Simulation summary

erlichmanite (osmium disulfide), at the r²SCAN equilibrium geometry
functional: CAM-B3LYP
calculated minimum vertical gap between the valence and conduction bands: 3.68 eV

bismuth selenoiodide (Pnma, orthorhombic)
functional: r2SCAN0
calculated minimum vertical gap between the valence and conduction bands: 3.12 eV
expt.: BiSeI (Pnma): smallest direct gap = 1.39 eV (film, room-temperature photoluminescence peak)

ScRh3 (Pm-3m, cubic)
functional: PET-MAD (a learned potential that was trained on r2SCAN), at its own relaxed structure and not DFT's
volume per atom: 14.9 Å³/atom
expt.: volume = 14.83 Å³/atom (diffraction)

delafossite CuInO2 (R-3m)
functional: vdW-DF-cx
remark: without LO-TO splitting
top zone-centre optical mode: 650 cm⁻¹
expt.: highest zone-centre phonon = 678 cm⁻¹ (3-layer polytype, powder, Raman)

Heusler Ni2TaAl
functional: r2SCAN, corrected for spin-orbit coupling
heat of formation: -0.47 eV per atom

Hg3Se2Br2 (C2/m)
functional: PBE
volume per atom: 32.2 Å³/atom
expt.: volume = 28.79 Å³/atom (diffraction)

Ag2VI3O11 (Pbca)
functional: PBE0
calculated minimum vertical gap between the valence and conduction bands: 3.48 eV

ZrTe3O8 (Ia-3, cubic)
functional: revPBE
heat of formation: -1.48 eV per atom